## FePbRa2O6 (P4mm, #99)
r2SCAN results
density: 9.05 g/cm³
ΔE vs. competing phases: 58 meV atom⁻¹
cohesive energy (E_coh): 4.70 eV atom⁻¹
electronic density of states at the Fermi level N(EF): 0.11 per eV per atom

## Co9Cu2O11 (P-3m1, #164)
r2SCAN+U results
remark: the magnetic order is undecided
net magnetization: 0.0 μ_B/atom

## Fe3Re2Nb2 (P6/mmm, #191)
r2SCAN results
maximum atomic magnetic moment μ_max: 2.58 μ_B
magnetization: 0.00 T
absolute DOS spin polarization at EF: 0.0 %
E(lowest non-FM order) − E(FM): -84 meV per magnetic atom

## Si2SeS3 (Cm, #8)
r2SCANh results
atomic volume: 28 Å3/atom

## Be2Mg5B12 (P6/mmm, #191)
PBE results
atomic volume: 9 Å3/atom

## Gd2O3 (Fddd)
PBE results
atomic volume: 18 Å3/atom
lab value: Gd2O3 (Ia-3): volume 15.70 Å³/atom (diffraction)

## NbRhSr2O6 (P21/c, #14)
PBE results
net magnetization: 0.0 μ_B/atom

## ZnK4As2 (R-3m, #166)
DD-r2SCANH with spin-orbit coupling results
computed E_gap: 2.0 eV

## VPS3 (P-31m)
r2SCAN+rVV10 results
maximum atomic magnetic moment μ_max: 2.23 μ_B
magnetization: 0.00 T
E(lowest non-FM order) − E(FM): -284 meV per magnetic atom

## cubic praseodymium aluminate, no spin
PBE results
atomic volume: 11 Å3/atom
lab value: PrAlO3 (R-3c): volume 10.78 Å³/atom (diffraction)

## rhodium vanadate (RhVO4) (Pnc2, #30)
G₀W₀@r2SCAN results
offset of the lowest direct bandgap above the fundamental bandgap in one-shot GW before excitonic corrections: 0.35 eV

## PdK2S2 (Immm, #71)
optB86b-vdW results
ΔEf: -1.0 eV atom⁻¹

## BiPd2Y5 (I4/mcm, #140)
r2SCAN+rVV10 results
ΔEf: -0.8 eV atom⁻¹

## YBi2O4Br (P4/mmm)
r2SCAN+rVV10 results
atomic volume: 17 Å3/atom
lab value: volume 17.10 Å³/atom (diffraction)

## barium pyrosulfate (BaS2O7) (Imm2, #44)
HSE06 results
computed lowest direct bandgap: 6.97 eV
density: 2.94 g/cm³
ΔE vs. competing phases: 90 meV atom⁻¹

## BF3 (P41212)
r2SCAN+D4 results
magnitude of the lattice energy: 32.2 kJ/mol

## Li2S (Pnma)
the RPA on the volume (on PBEsol's orbitals) results
RPA equilibrium volume: 14.20 Å3/atom
lab value: Li2S (Fm-3m): volume 15.62 Å³/atom (diffraction)

## Ni4Mn4As3P (P-43m, #215)
r2SCAN results
net magnetization: 1.3 μ_B/atom

## YLiTe2 (R-3m, #166)
r2SCAN+rVV10 results
atomic volume: 29 Å3/atom

## SbAsTe4 (P21, #4)
r2SCAN+rVV10 results
exfoliation energy: 28.3 meV/Å^2

## CuVF6 (P4/mmm)
r2SCAN+U results
atomic volume: 15 Å3/atom

## BeOsSi (P4/nmm, #129)
r2SCAN results
computed E_gap: 0.4 eV

## GaInTe2I2 (P3m1, #156)
r2SCAN+rVV10 results
computed E_gap: 1.1 eV

## Mg(ClO4)2·6H2O (Pmn21, #31), start: r²SCAN
GW (G₀W₀@r2SCAN) results
computed E_gap: 9.7 eV